Benchmark for CsLi2BS3 (Pnma)

Volume
- measured: 23.10 Å³/atom (diffraction)
- calculated, HSE06+D3: 21.59 Å³/atom
- calculated, r2SCAN+rVV10: 22.55 Å³/atom
- calculated, r²SCAN: 23.14 Å³/atom